Simulation summary

tetragonal PdIr7Si4 (#121)
functional: r²SCAN
volume: 14.8 Å³/atom

cubic ScRhCuSi (#216)
functional: OFR2
volume: 14.1 Å³/atom

PtIn2 (Fm-3m), +0.75% uniaxial strain along [110]
functional: WC
volume: 22.0 Å³/atom
measured: unstrained PtIn2 (Fm-3m): volume = 21.37 Å³/atom (diffraction)

cubic ScCuPtSn (#216)
functional: PBEsol
volume: 16.7 Å³/atom

tetragonal RbLi2CuSe2 (#107)
functional: r²SCAN
volume: 24.6 Å³/atom

monoclinic Si2N2O (#9)
functional: PBEsol
volume: 11.3 Å³/atom
measured: Si2N2O (Cmc21): volume = 11.82 Å³/atom (diffraction)

monoclinic Tl2BaSn2Te4 (#12)
functional: r²SCAN
volume: 37.1 Å³/atom

monoclinic AgZnGaS3 (#8)
functional: HSE06
volume: 21.2 Å³/atom

tetragonal VIr2Rh (#123)
functional: PBEsol
volume: 13.5 Å³/atom

SbPSSe2 (Cm)
functional: LDA
volume: 22.7 Å³/atom

WTi4 (C2/m)
functional: HSE06
volume: 16.8 Å³/atom

monoclinic Mg3ZnSeTe3 (#8), (100) in-plane biaxial strain of -0.75%
functional: r²SCAN
volume: 30.3 Å³/atom